Computed values

compound	space group	method	remark	enthalpy of formation [eV per atom]	observed
hexagonal CdTe	-	GGA-PBE	-	-0.46	CdTe (zincblende, F-43m): formation enthalpy -22.1 kcal/mol
orthorhombic cesium nickel palladium selenide (Cs$_2$NiPd$_2$Se$_4$)	Fmmm, no. 69	SevenNet-0 (machine-learned potential)	-	-0.73	-
c-BN	-	LDA	doubtful: it includes the strain energy of another functional's geometry	-1.57	formation enthalpy -266.9 kJ/mol (powder, 298.15 K, fluorine bomb calorimetry)
orthorhombic Ni$_2$GeSi	Pmc2$_1$, no. 26	MACE-MPA-0 (machine-learned potential)	-	-0.39	-
monoclinic titanium chromium tungsten nitride (Ti$_4$CrWN$_6$)	C2/m, no. 12	PET-OMat-S (machine-learned potential)	-	-1.25	-
monoclinic WMoS$_2$Te$_2$	Pm, no. 6	PBE+D3(BJ)	-	-0.46	-
tetragonal potassium aluminum fluoride (KAlF$_4$)	I$\bar{4}$m2, no. 119	GGA-PBE	-	-3.22	-
rhombohedral Au$_5$Bi intermetallic	R32, no. 155	GGA-PBEsol	doubtful: it includes the strain energy of another functional's geometry	0.05	-